Simulation summary

PBE+D4 run on CdZnSeTe in Pmm2 finished: calculated band gap = 0.59 eV
DFT-PBEsol run on HfZrTi2O8 in C222, +2% uniaxial strain along [010] finished: calculated band gap = 2.32 eV
DFT (LDA) run on Ti₂SrBaO₆ in Amm2 finished: calculated band gap = 1.84 eV [expt.: Ti2SrBaO6 (alloy, Pm-3m): band gap = 3.46 eV (film, optical absorption edge)]
SCAN run on TiZr₂HfN₄ in C2/m finished: calculated band gap = 0.00 eV
PBE+D3 run on emplectite (BiCuS₂), uniaxial strain ε = +3% along [100] finished: calculated band gap = 0.40 eV [expt.: unstrained BiCuS2 (Pnma): band gap = 1.65 eV]
HSE03 run on α-GeTe, +0.8% (112̄0) biaxial strain finished: calculated band gap = 0.51 eV [expt.: unstrained GeTe (R3m): optical gap = 0.8 eV (crystalline, approximate absorption edge, probably Burstein-shifted above the true gap)]
DFT-PBEsol run on cubic ZrPbO₃ in Pm3̄m finished: calculated band gap = 2.33 eV
DFT-PBE run on AlCdLuC₂ in P4̄m2 finished: calculated band gap = 0.59 eV